Computed values

trigonal Hf6O [P-31c, no. 163], (0001) biaxial strain, ε∥ = +2%, ε⊥ = 0 by r2SCAN => density of states within about 0.4 eV of the Fermi level 0.528 states/eV per atom, mean in-plane stress, positive in tension 5.967 GPa
orthorhombic Mo6W [Fmmm, no. 69], (010) plane strained biaxially by -3% by PBEsol => density of states within about 0.2 eV of the Fermi level 0.577 states/eV per atom, energy relative to the unstrained cell 46.15 meV/atom, mean in-plane stress, positive in tension -16.78 GPa
orthorhombic Co2Mn2N [Cmmm, no. 65], uniaxial strain ε = +0.5% along [100] by PBE (remark: doubtful) => spin polarisation near the Fermi level 27.83 %
monoclinic Ti5CN4 [C2/m, no. 12], (001) biaxial strain, ε∥ = -3%, ε⊥ = 0 by GFN1-xTB (tight binding) => energy relative to the unstrained cell 30.73 meV/atom, mean in-plane stress, positive in tension -19.47 GPa
monoclinic Zn4SSe2Te [Pm, no. 6] by PBEsol (remark: without LO-TO splitting) => top optical phonon 302 cm⁻¹
orthorhombic SnHfO4 [Cmmm, no. 65], uniaxial strain ε = +3% along [100] by PBE => lowest optical phonon at the zone centre (negative if imaginary) 113.0 cm⁻¹, mean electronic relative permittivity 4.569
monoclinic Ti2ZnP2Cl2 [Cm, no. 8] by vdW-DF-cx+U => computed band gap 0.00 eV
antiperovskite ZnCNi3 by PBEsol => energy of formation -0.10 eV per atom
Sc2AlN3 [Immm], +3% biaxial strain in the (001) plane by GW (G0W0 from PBE) => computed band gap 1.54 eV
cubic In3ScN4 [Pm-3m, no. 221] by PET-OMAD-S (machine-learned potential) => volume 12.3 Å³ per atom
Ba3PbHf2O9 [P4/mmm] by HSE06@PBE => computed smallest direct gap 2.651 eV
CaCu5-type LaNi5 [P6/mmm] by PBEsol => net moment 0.22 μB per atom
HfZr3O8 [Pmmm] by PBE => volume 11.1 Å³ per atom
rhombohedral NbBiAg2O6 [R-3, no. 148], pressurized to 2 GPa by HSE06 (remark: doubtful: the step to a band edge, which was taken from another method's bands, may not hold here) => computed smallest direct gap 1.342 eV
InBNAs [P-6m2], at 0.5 GPa by PBE+D3(BJ)+SOC => volume 18.7 Å³ per atom
rhombohedral Al4P2AsSb [R3m, no. 160] by GFN1-xTB (tight binding) (remark: without LO-TO splitting) => top optical phonon 455 cm⁻¹
W3MoS8 [Pmm2], -1.5% biaxial strain in the (010) plane by GFN1-xTB (tight binding) => computed smallest direct gap 1.734 eV [experiment: Mo0.25W0.75S2 (alloy, P63/mmc): optical gap = 1.9 eV (1 layer, reflectance contrast at room temperature)]
CdHgTe2 [P3m1], -1% uniaxial strain along [11-20] by PBEsol+D3 => energy relative to the unstrained cell 0.397 meV/atom, uniaxial stress, positive in tension -0.385 GPa
rock-salt PbTe [Fm-3m, no. 225] by PBEsol => hole mass (harmonic mean over directions) 0.092 m_e [experiment: hole mass = 0.2 m_e (overall value)]
Sc2GeSiO7 [Cm], +0.8% biaxial strain in the (010) plane by rigid-ion Morse (force field) => energy relative to the unstrained cell 1.028 meV/atom, mean in-plane stress, positive in tension 1.704 GPa
tetragonal PbZnCu2S4 [I-42m, no. 121] by PET-OMAD-S (machine-learned potential) => elastic Debye temperature 260.4 K
CaZn2P2 [P-3m1] by PBE0 => computed smallest direct gap 2.714 eV
VCl3, sheet by LDA+U (remark: not the ground state) => work function 6.39 eV
monoclinic SnGe2Se3 [Cm, no. 8] by HSE06@PBE => computed band gap 0.48 eV
BaLaTi2O6 [Fm-3m] by r2SCAN => bulk modulus 192 GPa
monoclinic GaMnSe2Br [P2/m, no. 10] by PBEsol (remark: not the ground state) => energy of formation -0.31 eV per atom
hexagonal MoSSe [P-6m2, no. 187], pressurized to 3 GPa by LDA => lowest optical phonon at the zone centre (negative if imaginary) 44.06 cm⁻¹
rhombohedral PbCaF4 [R-3m, no. 166], (0001) plane strained biaxially by +2% by WC => energy relative to the unstrained cell 4.215 meV/atom, mean in-plane stress, positive in tension 2.242 GPa
rock-salt ZnO [Fm-3m, no. 225] by HSE06@PBE => computed band gap 2.59 eV [experiment: ZnO (P63mc): band gap = 3.2 eV (300 K)]
orthorhombic Ru2SrBaO6 [Imm2, no. 44], +2.25% [001]/[100] shear strain by PBE => net moment 0.38 μB per atom
monoclinic Cd3Zn2Mg3S8 [Pm, no. 6] by HSE06@PBE => computed smallest direct gap 2.906 eV
rhombohedral SnZn2SiO6 [R3, no. 146], (0001) plane strained biaxially by +1.2% by HSE06@PBE => computed smallest direct gap 4.145 eV